Task: estimate the SevenNet-l3i5 (machine-learned potential) result for LuTaO4 (space group P-4m2).
Answer: volume per atom 11 Å^3/atom
When LuTaO4 (P2/c) is measured, the volume is 11.92 Å³/atom (diffraction).